| Compound | Symmetry | System | measured | Functional | Theoretical band gap [eV] |
|---|---|---|---|---|---|
| ordered NaCrP0.25As0.75 | Pmm2, orthorhombic | +2.4% uniaxial strain along [001] | - | PBEsol | 0.00 |
| cubic perovskite strontium stannate | - | - | SrSnO3 (orthorhombic, Pnma): optical gap 3.88 eV (powder, UV-Vis reflectance) | PBEsol | 1.35 |
| CoCu2 | I4/mmm, tetragonal | +2% biaxial strain in the (110) plane | - | r2SCAN | 0.00 |
| ordered Mg0.5Zn0.5Se | P3m1, trigonal | -0.8% biaxial strain in the (0001) plane | - | PBE0@PBE | 3.40 |
| CaY | Pm-3m, cubic | - | - | vdW-DF-cx | 0.00 |
| Br5Cd2ClFe | P3m1, trigonal | -1.5% biaxial strain in the (0001) plane | - | LDA | 0.00 |
| gamma-silicon nitride | Fd-3m, cubic | - | band gap 4.85 eV (powder, soft X-ray emission and absorption) | PBE0@PBE | 5.43 |
| HfSe8Sn3 | I-42m, tetragonal | -1.5% biaxial strain in the (001) plane | - | PBEsol | 0.00 |
| gallium nitride | - | - | band gap 3.39 eV (300 K) | GW (G₀W₀@PBE) | 2.92 |
| O4RbTiY | I4mm, tetragonal | - | - | GW (G₀W₀@PBE) | 4.50 |
| SSeSn | P21/m, monoclinic | +1.6% biaxial strain in the (100) plane | SSeSn (alloy, P-3m1): band gap 1.59 eV (nanostructure, diffuse reflectance) | GW (G₀W₀@PBE) | 1.06 |
| MoP | P-6m2 | -0.8% uniaxial strain along [0001] | unstrained MoP (P-6m2): band gap 0 eV (a metal, no gap) | RPBE+SOC | 0.00 |
| HgMnSSe | R3m, rhombohedral | - | - | LDA | 0.00 |
| T2-Al2C2Mg | P-3m1, trigonal | +2.4% biaxial strain in the (0001) plane | - | GW (G₀W₀@PBE) | 2.20 |
| BrIn3O4 | P4/mmm, tetragonal | at 16 GPa | - | r2SCAN+rVV10 | 0.00 |
| NiAs-type iron selenide | - | +1.5% biaxial strain in the (0001) plane, other dimensions held | - | PBE | 0.00 |
| Cu2O | Pn-3m | +1.5% biaxial strain in the (001) plane | unstrained Cu2O (Pn-3m): band gap 2.1 eV (298 K) | LDA | 0.50 |
| GeN4Si2 | Imma, orthorhombic | +2.4% uniaxial strain along [100] | - | PBE0@PBE | 3.73 |
| α-gallium oxide | R-3c, rhombohedral | at 15 GPa | Ga2O3 (α, corundum, R-3c) at ambient pressure: band gap 5.1 eV | HSE06@PBE | 5.13 |
| cadmium telluride | - | +2.4% uniaxial strain along [111] | unstrained CdTe (cubic, F-43m): band gap 1.44 eV (direct) | r2SCAN | 1.06 |
| GeSiN2O | Cm | -1% biaxial strain in the (001) plane | - | HSE03 | 4.99 |
| O6Pb2SnTi | P4/mmm, tetragonal | - | - | r2SCAN+rVV10 | 2.65 |
| Si3Ti3V2 | P63/mcm, hexagonal | - | - | revTPSS | 0.00 |
| AuBiBr6Cs2 | P4/mmm, tetragonal | - | - | PBEsol | 0.00 |